Computed values

Pd7Cd (Fm-3m, No. 225), biaxially strained by -2.4% in the (110) plane / HISS / calculated bandgap 0.00 eV
LaSeCl (Pmmn, No. 59), at the lattice parameters of YSeCl / HSE06+D3 / calculated minimum direct band gap 2.772 eV
LiIn2Se3I (Cm, No. 8) / DFT-HSE06 / calculated bandgap 2.29 eV
Rb2LiCdF6 (Fm-3m) / DFT (LDA) / V/N 13.7 A^3/atom
Y2OS2 (P4/nmm) / HSE06+D3(BJ) (remark: doubtful) / directional harmonic mean hole mass ⟨1/m_h*⟩⁻¹ 0.910 mₑ
Mg3Y2Lu2Co2 (C2/m, No. 12), C2/m ordering, 75% unlike pairs / DFT-HSE06 / calculated bandgap 0.00 eV
Rb2KCu3P2 (R-3m, No. 166) / r2SCAN+D3(BJ) / m_e* 0.49 mₑ
NiFe (P42/mmc), started as Pmmm / SevenNet-l3i5 (machine-learned potential) / V/N 11.2 A^3/atom; vs experimental value: NiFe (P4/mmm): volume 11.49 Å³/atom (diffraction)
TaNb2Si3Ge3 (C2) / r2SCAN+SOC / V/N 15.3 A^3/atom
CGe13Si2 (P3m1, No. 156), biaxially strained by -1% in the (0001) plane / DFT-r2SCAN / a 3.861 Å / cell length c 25.72 Å / density 5.063 g/cc / avg. NN distance r_NN 2.339 Å / shortest bond length from C to its first coordination sphere 2.011 Å / maximum first-shell bond length around carbon 2.011 Å
MgLa2MnO6 (R-3) / vdW-DF-cx / highest spin moment of any atom 2.540 μB
YLuSb (P4/nmm, No. 129) / DFT-PBEsol / bulk modulus 70 GPa
YGe2 (I41/amd, No. 141), biaxially strained by -2% in the (001) plane / DFT-r2SCAN / relative change in the (001) interplanar spacing 1.473 %
Ti2SnSi3C6 (P1, No. 1) / DFT-r2SCAN / V/N 12.3 A^3/atom
Mg2SeS (P-4m2, No. 115) / DFT-PBEsol (remark: doubtful) / directional harmonic mean hole mass ⟨1/m_h*⟩⁻¹ 0.597 mₑ
AgPAsN (C2, No. 5), C2 ordering, 50% unlike pairs / DFT-HSE06 (remark: doubtful: the cells may differ in a second way, such as a distortion that only some of them made, so their differences needn't come from the stated change) / calculated bandgap 0.00 eV